[PBE+D3(BJ)] S2Se (C2) (remark: doubtful): lattice constant a = 7.576 Å, lattice constant b = 4.029 Å
[GGA-PBE] Hf2Au intermetallic (I4/mmm), Zr_Hf, (001)-oriented, in-plane biaxial strain of -0.75%, 1 of 18 sites doped: density of states within about 0.4 eV of the Fermi level = 0.476 states/eV per atom
[GGA-PBEsol] β-Ge3N4 (P63/m), neutral Ge vacancy, 28-atom cell: net spin moment of the cell = 4 μB, largest spin moment on one atom = 0.733 μB
[SevenNet-0 (machine-learned potential)] CN7Nb8 (P-3m1): energy of formation = -0.95 eV per atom
[GGA-PBEsol] HfTi2 intermetallic (P-6m2), (11-20) slab, 4.7 Å thick film: density of states within about 0.2 eV of the Fermi level = 1.936 states/eV per atom
[AM05] yttrium aluminum nitride (YAl2N3) (Cmc2_1), neutral Li_i, 36-atom supercell, elemental reference states (remark: doubtful: it includes the strain energy of another functional's geometry): defect formation energy = 1.98 eV
[PBE+D3] gold tin germanide (Au6SnGe) (Pmm2), Pb_Sn, 1 out of 4: density of states within about 0.4 eV of the Fermi level = 0.283 states/eV per atom
[PET-OMAD-S (machine-learned potential)] wurtzite InSb (11-20), 4.7 Å thick film: surface energy = 0.36 J/m²
[MACE-MPA-0 (machine-learned potential)] cesium rubidium tin iodide (CsRbSnI6) (F-43m): energy of formation = -1.07 eV per atom
[GGA-PBEsol] lithium tantalum niobium oxide (Li2TaNbO6) (R3), neutral Nb_Ta, 40-atom supercell: mean outward shift of the defect site's first shell of neighbours = -0.002 Å, largest shift of a host atom = 0.028 Å
[GGA-PBEsol] yttrium chloride (YCl3) (P6_3/m): energy of formation = -2.35 eV per atom [experiment: YCl3 (C2/m): formation enthalpy -1000 kJ/mol (298 K, evaluated from experimental literature data)]
[GGA-PBE] AlB3P4 (P-43m): volume = 14.0 Å³ per atom